First-principles data

Task: estimate the HSE06 result for CdLa₂O₂Se₂ (No. 137).
Answer: computed energy gap 3.10 eV
In experiments on it, the band gap is 3.3 eV (tetragonal, approximate).

Task: estimate the HSE06 result for KTP-type AsO₅RbSn.
Answer: computed energy gap 4.21 eV

Q: What does PBEsol give for CuMg₃Sc₄ (No. 123)?
A: The mass per unit volume is 3.09 g/cm³, the energy relative to the most stable decomposition products is 20 meV/atom and the density of states at the Fermi level is 1.10 per eV per atom.

Task: estimate the r2SCAN result for tantalum (Ta) (No. 221) (NM calculation).
Answer: volume per atom 18.2 Å^3/atom
In the lab, Ta (P-421m) shows a volume of 18.44 Å³/atom (295 K, diffraction).